DFT results

When Cd2Ge3O8 (C2/m) is calculated with DD-RSH-CAM, the calculated smallest direct gap is 5.031 eV.
We ran GW (G0W0@HSE06) on Al3In2NP4 (R3m) (with the lattice vectors of Ga2Al3NP4) and found that its calculated smallest direct gap is 0.871 eV.
When AlB3N2As2 (Pmm2) is calculated with GW (G0W0@r²SCAN), the calculated smallest direct gap is 0.478 eV.
When AgTe2Y (P-3m1) is calculated with HSE06, the calculated smallest direct gap is 1.692 eV.
When C10H10Br6IN2P (C2/m) (at 3 gigapascals) is calculated with HSE06+D3, the calculated smallest direct gap is 1.435 eV.
We ran RS-DDH on NO2Tl (P3121) ((0001) plane strained biaxially by +1.2%) and found that its calculated smallest direct gap is 3.956 eV.
We ran HSE06 on BeCd7S6Se2 (P3m1) (+2% (11-20) biaxial strain, out-of-plane dimension fixed) and found that its calculated smallest direct gap is 1.491 eV and its mean in-plane stress, positive in tension is 2.506 GPa.
We ran mBJ on BeCd3Te4 (R3m) and found that its calculated smallest direct gap is 1.923 eV.
We ran DSH on F4KSb (C2) and found that its calculated smallest direct gap is 8.087 eV.
We ran r²SCAN+rVV10 on CH3N3O2S (P-1) (under uniaxial strain of +3% in the [001] direction, other dimensions fixed) and found that its calculated smallest direct gap is 4.584 eV.
When Cu2ZnCl4 (I-42m) is calculated with HSE03, the calculated smallest direct gap is 2.859 eV.
When cubic O3SrTi (+2.4% (111) biaxial strain, out-of-plane dimension fixed) is calculated with PBEsol, the calculated smallest direct gap is 2.004 eV. In experiments on unstrained O3SrTi (Pm-3m), the smallest direct gap is 3.85 eV (spectroscopic ellipsometry at room temperature).
We ran r²SCAN0 on Al3As4Ga4N3 (Imm2) and found that its calculated smallest direct gap is 1.590 eV.
We ran HSE06 on C2SiTi (P-4m2) and found that its calculated smallest direct gap is 1.640 eV and its hole mass (harmonic mean over directions) is 1.260 m_e.
We ran DD-r²SCANH on AgF6S16Sb (C2/c) (at 2 gigapascals) and found that its calculated smallest direct gap is 4.111 eV.
When Cl3Ge (R-3) is calculated with evGW0@r²SCAN, the calculated smallest direct gap is 7.132 eV and the median energy of the optical transitions is 12.53 eV.
We ran B3PW91 on PbS7SeZn7 (P3m1) and found that its calculated smallest direct gap is 2.155 eV and its median energy of the optical transitions is 7.097 eV.
When Na3TaF8 (C2/c) (+2% biaxial strain in the (100) plane, other dimensions held) is calculated with PBEsol, the calculated smallest direct gap is 4.978 eV.
We ran GW (G0W0@r²SCAN) on Cl6Cu2InTl (R-3) (-1.5% [11-20] uniaxial strain) and found that its calculated smallest direct gap is 2.744 eV.
When Al2MgP2 (P63/mmc) is calculated with HSE06, the calculated smallest direct gap is 2.208 eV.
When ordered Sn0.625Ge0.375O (P4mm) ((001) plane strained biaxially by +0.75%) is calculated with HSE06@PBE, the calculated smallest direct gap is 1.267 eV.
We ran sX-LDA on CdKSnTe4Tl (I222) and found that its calculated smallest direct gap is 1.538 eV.
We ran MGGAC on M-type LuO4Ta ((100) plane strained biaxially by +2%) and found that its calculated smallest direct gap is 4.981 eV.
When C18H10Cl2O2S2 (P-1) (at 1 gigapascals) is calculated with r²SCAN+D3(BJ), the calculated smallest direct gap is 1.374 eV. When C18H10Cl2O2S2 (P-1) at ambient pressure is measured, the optical gap is 2.08 eV (295 K, optical spectroscopy).
We ran HSE06@PBE on orthorhombic SiSe2 (Ibam) (+1.5% biaxial strain in the (001) plane) and found that its calculated smallest direct gap is 2.912 eV.
When BeMgSe6Zn4 (P3m1) is calculated with PBE0-1/3, the calculated smallest direct gap is 3.985 eV.
When NaN3 (R-3m) is calculated with GW (G0W0@HSE06), the calculated smallest direct gap is 8.088 eV.
When Mg3Cd3S4Se2 (P3m1) (-1.5% biaxial strain in the (0001) plane) is calculated with HSE06, the calculated smallest direct gap is 2.299 eV, the hole mass (harmonic mean over directions) is 0.506 m_e, the energy relative to the unstrained cell is 3.613 meV/atom and the mean in-plane stress, positive in tension is -1.440 GPa.
When C10H8BCl2N2 (P-1) is calculated with HISS, the calculated smallest direct gap is 0.356 eV.
When Cl3Si (R-3) is calculated with DD-r²SCANH, the calculated smallest direct gap is 8.727 eV.
We ran B3LYP on CuSbSeTe (R-3m) and found that its calculated smallest direct gap is 1.375 eV.
When O6SrTeW (P3) is calculated with DD-r²SCANH, the calculated smallest direct gap is 5.047 eV.